With DFT (r2SCAN), we obtain for La4Cu3Si (space group Pmm2) an E_form of -0.3 eV atom⁻¹.
Calculations on orthorhombic BiSbSe3 with hybrid DFT (HSE06) yield a calculated energy band gap of 1.3 eV.
Calculations on AlB2-type MgB2 (space group P6/mmm) with DFT (r2SCAN) yield a {0001} Wulff area fraction of 0.0 %.
With HSEsol, we obtain for Ag4PbZn7In4Te16 (space group I-4) a magnetic moment per atom of 0.0 μB/atom.
Calculations on Bi2MgSnO6 (space group R3) with DFT (r2SCAN) yield a volume per atom of 13 Å³ per atom.
With DFT (r2SCAN), we obtain for Ca2NdNbO6 (space group P2_1/c) a density ρ of 5.01 g/cm³ and an energy relative to competing phases of 54 meV per atom.
With r2SCAN+rVV10, we obtain for K3SbTe3 (space group P2_13) a volume per atom of 39 Å³ per atom. When K3SbTe3 (P213) is measured, the volume is 40.09 Å³/atom (diffraction).
Calculations on a neutral Ag monovacancy in Ag4HgGe2S7 (space group Cc) with DFT (r2SCAN) yield a M_tot(with vacancy) − M_tot(pristine) of 0.00 μB.
With DFT (r2SCAN), we obtain for the (1 1 6) surface plane of LaNb2Ge2 (space group I4/mmm) a vacuum work function of 3.7 eV.
With DFT (r2SCAN), we obtain for Sr3CdO4 (space group Pm-3m) a magnetic moment per atom of 0.0 μB/atom.
Calculations on the (10-13) surface plane of YAl2Si2 (space group P-3m1) with DFT (r2SCAN) yield a surface energy of 0.9 J/m².
With DFT (PBEsol), we obtain for Zr3Te (space group I-4) an elastic shear modulus of 43 GPa and an elastic modulus (E) of 114 GPa.